Computed values

r2SCAN+D3(BJ)+SOC gives a neutral selenium-on-tellurium antisite (site 1 of 4) in Hf3Zr2Se6Te4 [P3m1] (supercell of 45 atoms) a density of states N(E) averaged over approximately EF ± 0.4 eV of 0.205 states/eV per atom.
HSE06+D3 predicts that an isolated sheet of magnesium gallium sulfide (Mg2Ga2S5) [P-3m1] (thickness 1 layer) has an average nearest-neighbor distance of 2.338 Å, a z_max − z_min of the atomic positions of 12.02 Å and a lattice parameter a of 3.686 Å.
r2SCAN predicts that a neutral vacant hafnium site (site 1 of 2) in yttrium hafnium nitride (YHf3N4) [P6_3/mmc] (supercell of 48 atoms) has a density of states N(E) averaged over approximately EF ± 0.4 eV of 0.239 states/eV per atom.
r2SCAN gives a neutral vacant barium site (site 2 of 2) in barium scandium tantalum oxide (Ba3Sc2TaO9) [P-3m1] (supercell of 30 atoms) a density of states N(E) averaged over approximately EF ± 0.4 eV of 0.728 states/eV per atom.
r2SCAN gives ordered Al0.125In0.875 [P-6m2] a formation energy from the elements of 0.1 eV/atom.
BEEF-vdW predicts that a slab model of the (11-20) surface of RhCo3Pt intermetallic (~8 Å thick) has a total magnetic moment per atom of 1.2 μB/atom.
PBEsol gives a neutral vacant tungsten site (14-fold site) in HfTa5W6 intermetallic [C2/m] (supercell of 24 atoms) a density of states N(E) averaged over approximately EF ± 0.4 eV of 0.951 states/eV per atom.
r2SCAN+rVV10 predicts that a neutral manganese-on-vanadium antisite in yttrium manganese vanadium silicide (YMnVSi2) [I-4m2] (supercell of 25 atoms) (remark: doubtful) has a density of states N(E) averaged over approximately EF ± 0.4 eV of 0.460 states/eV per atom, a spin polarization near EF of -18.45 %, a total spin moment ms of the cell of 9.34 μ_B and a highest spin moment of any atom of 3.157 μ_B.
HSE06 predicts that silicon at the gallium position in Ca2Ga2Al5 intermetallic [P4/mmm] (1 out of 8) has a density of states N(E) averaged over approximately EF ± 0.4 eV of 0.278 states/eV per atom.
PBEsol predicts that a neutral tellurium-on-niobium antisite (next to 3 Nb, 1 Se and 5 Te) in Nb4GaTe6Se2 [Imm2] (supercell of 26 atoms) has a density of states N(E) averaged over approximately EF ± 0.4 eV of 0.417 states/eV per atom.
HSE06 predicts that a neutral vacant copper site in Ir3Cu intermetallic [P4/mmm] (in the copper-rich limit, using a cell of 32 atoms) (remark: doubtful: it includes the strain energy of another functional's geometry) has a defect formation energy of 2.0 eV.
SCAN+rVV10 predicts that magnesium cadmium mercury telluride (MgCdHgTe3) [Cm] has a theoretical band gap Eg of 0.8 eV.
r2SCAN-L gives HfSe3 [P21/m] a theoretical largest Eg near the Fermi energy of 0.488 eV and a theoretical energy separation between the highest filled and lowest empty states of 0.488 eV. In the lab, it shows a band gap of 1.02 eV.
mBEEF gives cobalt at the vanadium position in vanadium monoselenide [Cmcm] (1 out of 16) (remark: doubtful: it includes the strain energy of another functional's geometry) a substitution energy E_sub of 1.7 eV.
r2SCAN predicts that a neutral vacant vanadium site in V2Ru3 intermetallic [I4/mmm] (in the vanadium-rich limit, using a cell of 25 atoms) has a defect formation energy of 2.1 eV.
EAM (force field) gives Co4Fe4PdPt3Ni4 [C2/m] an average volume per atom of 12 Å³/atom.
r2SCAN+rVV10 predicts that calcium at the lutetium position in LuCuIn intermetallic [P31m] (1 out of 9) has a density of states N(E) averaged over approximately EF ± 0.4 eV of 0.390 states/eV per atom.
LDA predicts that TiSnPtS4Se2 [Cm] (remark: doubtful) has a harmonic mean of the directional hole effective masses of 0.384 m_0.
HISS gives a neutral niobium-on-tantalum antisite (site 2 of 4) in tantalum niobium tungsten phosphide (Ta4NbWP6) [Imm2] (supercell of 36 atoms) a density of states N(E) averaged over approximately EF ± 0.4 eV of 0.180 states/eV per atom.
r2SCAN gives a (100)-oriented surface of strontium gallium nitride (SrGaN) [P4/nmm] (slab thickness = 9.4 Å) a work function φ of 2.8 eV.
r2SCAN-L gives ZrAuGa2 intermetallic [P4/mmm] a density of states N(E) averaged over approximately EF ± 0.4 eV of 0.386 states/eV per atom.
PBEsol predicts that fluorite-type neptunium dihydride (remark: not the ground state) has an average volume per atom of 11 Å³/atom.
HSE06 predicts that the lanthanum vanadate (100) surface [P4/nbm] (slab thickness = 8.6 Å) has an average nearest-neighbor distance of 1.835 Å, a slab thickness between the outermost nuclei of 7.581 Å and a shortest interatomic distance of 1.679 Å.
PBEsol predicts that calcium lead bromide (Ca2PbBr6) [P-31m] has an average volume per atom of 33 Å³/atom.
HSE06 predicts that indium at the tin position (site 2 of 5) in Sn5Ge8Si [Cm] (1 out of 15) has a theoretical energy separation between the highest filled and lowest empty states of 0.000 eV.
PET-OMat-S (machine-learned potential) predicts that the Heusler TiPd2In (110) surface (slab thickness = 4.5 Å) has a surface energy of 1.1 J/m2.
MS-B86bl gives a (101)-oriented surface of hafnium molybdenum nitride (HfMoN) [P4/nmm] (slab thickness = 8.8 Å) (remark: doubtful: it includes the strain energy of another functional's geometry) a surface energy of 3.2 J/m2.
vdW-DF2 predicts that AgIn5 [P4/mmm] has a density of states N(E) averaged over approximately EF ± 0.4 eV of 0.449 states/eV per atom.
r2SCAN predicts that gold at the rhodium position in CrFe4Rh intermetallic [F-43m] (1 out of 4) (remark: doubtful) has a total spin moment ms of the cell of 62.46 μ_B.
r2SCAN predicts that V substituting for Cr (site 1 of 2) in AgBiCr2O8 [I-4] (1 in 8) has a lattice parameter a of 5.067 Å, a unit-cell parameter c of 11.64 Å, an average bond length at the dopant site (4 nearest neighbors) of 1.725 Å and a change in average atomic volume of 0.080 %.
PBEsol predicts that the (100) surface of CaRhSi [P4/nmm] (8.2 Å film) has an average nearest-neighbor distance of 2.522 Å, a slab thickness between the outermost nuclei of 6.754 Å and a shortest interatomic distance of 2.319 Å.
SevenNet-0 (machine-learned potential) gives the (010) surface of Ta3V2Mo3 [Immm] (9.0 Å film) a surface energy of 2.5 J/m2.